DFT results

Calculations on tetragonal MgCN₂ (magnesium cyanamide) [I4̄2d, No. 122] with r2SCAN+rVV10 yield a volume per atom of 13 Å^3/atom.

With r2SCAN+rVV10, we obtain for orthorhombic AsMn₃ [Cmcm, No. 63] a volume per atom of 14 Å^3/atom.

Calculations on monoclinic CoCrFeMnN₄ [Pc, No. 7] with DFT-r2SCAN yield a volume per atom of 11 Å^3/atom.

With DFT-r2SCAN, we obtain for MgIn2Ga [Cmc21] a volume per atom of 23 Å^3/atom.

Calculations on monoclinic Al₄LaSi₃ [C2/m, No. 12] with DFT-r2SCAN yield a volume per atom of 21 Å^3/atom.

With optB86b-vdW, we obtain for TiTl2 [C2/m] (no spin) a volume per atom of 23 Å^3/atom.

With DFT-r2SCAN, we obtain for YCo3B2 [P6/mmm] a volume per atom of 11 Å^3/atom. As measured, it has a volume of 11.11 Å³/atom (diffraction).

Calculations on triclinic AsGa₅Sc [P1̄, No. 2] with DFT-r2SCAN yield a volume per atom of 20 Å^3/atom.

Calculations on AgNiPS4 [P1] with r2SCAN+rVV10 yield a volume per atom of 19 Å^3/atom.

With r2SCAN+rVV10, we obtain for tetragonal As₄MgNi₅ [P4₁, No. 76] a volume per atom of 14 Å^3/atom.

With DFT-PBEsol, we obtain for tetragonal Li₄N₁₇Ti₈V₄Zn [I4/m, No. 87] a volume per atom of 9 Å^3/atom.

Calculations on triclinic Bi₄O₆S₄ [P1̄, No. 2] with r2SCAN+rVV10 yield a volume per atom of 18 Å^3/atom.

With r2SCAN+U, we obtain for Cr2O(SO4)2 [C2/c] a volume per atom of 12 Å^3/atom.

With r2SCAN+rVV10, we obtain for Sc2Sn3N4 [P3m1] a volume per atom of 18 Å^3/atom.

With DFT-r2SCAN, we obtain for orthorhombic As₃Cu₂SrTa [Cmce, No. 64] a volume per atom of 23 Å^3/atom.

With r2SCAN+rVV10, we obtain for rhombohedral AlBiGe [R3̄m, No. 166] a volume per atom of 27 Å^3/atom.

With DFT-r2SCAN, we obtain for rhombohedral HgO₃Pb [R3̄, No. 148] a volume per atom of 15 Å^3/atom.

Calculations on MoPNSe3 [C2/m] with r2SCAN+rVV10 yield a volume per atom of 20 Å^3/atom.

Calculations on monoclinic AgKO₂Tm [P2₁/m, No. 11] with DFT-r2SCAN yield a volume per atom of 16 Å^3/atom.

Calculations on MgAuInS2 [P3m1] with r2SCAN+rVV10 yield a volume per atom of 23 Å^3/atom.

Calculations on tetragonal BiGeMo [P4/nmm, No. 129] with r2SCAN+rVV10 yield a volume per atom of 21 Å^3/atom.

With DFT-PBEsol, we obtain for FeSi-type cobalt monosilicide a volume per atom of 11 Å^3/atom.

Calculations on FeTe [P63/mmc] with r2SCAN+rVV10 yield a volume per atom of 20 Å^3/atom. Experiment gives it a volume of 17.67 Å³/atom (diffraction).

With r2SCAN+rVV10, we obtain for Y2Ni2S5 [R32] a volume per atom of 21 Å^3/atom.

Calculations on hexagonal BFeTa [P6̄2m, No. 189] with DFT-r2SCAN yield a volume per atom of 11 Å^3/atom.

With DFT-PBEsol, we obtain for tetragonal BeMn₂ [I4/mcm, No. 140] a volume per atom of 9 Å^3/atom.

Calculations on tetragonal As₃ScW [I4/mmm, No. 139] with r2SCAN+rVV10 yield a volume per atom of 21 Å^3/atom.

Calculations on orthorhombic Mo₂N₃Y [Cmmm, No. 65] with DFT-r2SCAN yield a volume per atom of 13 Å^3/atom.

With DFT-r2SCAN, we obtain for Nd2Tb4O8(O2) [C2/m] a volume per atom of 14 Å^3/atom.

Calculations on tetragonal FeO₆SnTi [P4̄2₁m, No. 113] with r2SCAN+U+rVV10 yield a volume per atom of 11 Å^3/atom.

With r2SCAN+rVV10, we obtain for monoclinic As₂In₄S₃ [Cc, No. 9] a volume per atom of 28 Å^3/atom.

Calculations on monoclinic AlO₅Sr₂Y [P2₁/c, No. 14] with DFT-r2SCAN yield a volume per atom of 15 Å^3/atom.